According to LDA, monoclinic FeCo2NiB4 in Pm, no. 6 has a theoretical band gap of 0.00 eV.

According to rSCAN, Ga2Al2N3P in Pm has a theoretical band gap of 0.25 eV.

According to HSE06, cubic titania (TiO2) in Fd-3m, no. 227 has a theoretical band gap of 5.03 eV. Measurements on TiO2 (tetragonal) find a band gap of 3.05 eV.

At the HSE06 level, tetragonal TeMoO6 in P4/mmm, no. 123 (pressure: 4.5 GPa) shows a theoretical band gap of 1.93 eV.

At the revPBE level, LiCuPbN2 in P-4m2 (at 12 GPa) shows a theoretical band gap of 0.00 eV.

At the HSE06@PBE level, δ-GaSe in P63mc shows a theoretical band gap of 1.51 eV. Experimentally, GaSe (P63mc) has a band gap of 2.3 eV (film, 3 layers, 77 K, scanning tunnelling spectroscopy).

At the HSE06@PBE level, hexagonal HfSiC2 in P63mc, no. 186 (ordered P3m1 structure with 50% unlike-atom pairs) shows a theoretical band gap of 1.85 eV.

According to SCAN, rhombohedral SnSb2Se2Te2 in R-3m, no. 166 (-1.6% (0001) biaxial strain) has a theoretical band gap of 0.00 eV.

At the PBEsol level, hexagonal TaW2CN2 in P-6m2, no. 187 shows a theoretical band gap of 0.00 eV.

According to r2SCAN, Li2ClBr in P3m1 (+1% biaxial strain in the (0001) plane) has a theoretical band gap of 5.83 eV.

At the GW (G₀W₀@PBE) level, MgZnO2 in P4/mmm (+1.5% biaxial strain in the (001) plane) shows a theoretical band gap of 3.13 eV. In the lab, Mg0.5Zn0.5O (alloy) shows a band gap of 4.5 eV (film, metastable solid solution).

At the AM05 level, trigonal HgMg3S3Se in P3m1, no. 156 shows a theoretical band gap of 1.19 eV.

According to vdW-DF2, monoclinic Ti2TaNb2N5 in C2/m, no. 12 (+2% (010) biaxial strain) has a theoretical band gap of 0.00 eV.

According to r2SCAN, monoclinic Ti3CrCN3 in Cm, no. 8 (uniaxial [001] strain of -1%) has a theoretical band gap of 0.00 eV.

At the PBEsol level, α-quartz silicon dioxide in P3221, no. 154 (+1.2% (0001) biaxial strain) shows a theoretical band gap of 5.68 eV. When unstrained SiO2 (P3121) is measured, the band gap is 8.6 eV (XPS valence edge plus core-level electron energy loss onset).

According to GLLB-SC, normal spinel Mg2TiO4 in Fd-3m (at 5 GPa) has a theoretical band gap of 7.21 eV.